Simulation summary

Calculations on ordered ZnS0.75Se0.25 [P3m1] with DFT-PBEsol yield a static k value of 9.3.

Calculations on ordered Mg0.5Zn0.5O [P-4m2] (+1.5% equibiaxial strain in (001), other strain components zero) with DFT (r2SCAN) yield a static k value of 7.4.

Measurements on CO2 (Pa-3) find a static permittivity of 2.12 (polycrystal, 96% dense, time-domain reflectometry). Calculations on carbon dioxide [P3121] with DFT-PBEsol yield a static k value of 8.4.

Calculations on Ca3CdF8 [Pm-3m] with DFT-PBE yield a static k value of 8.6.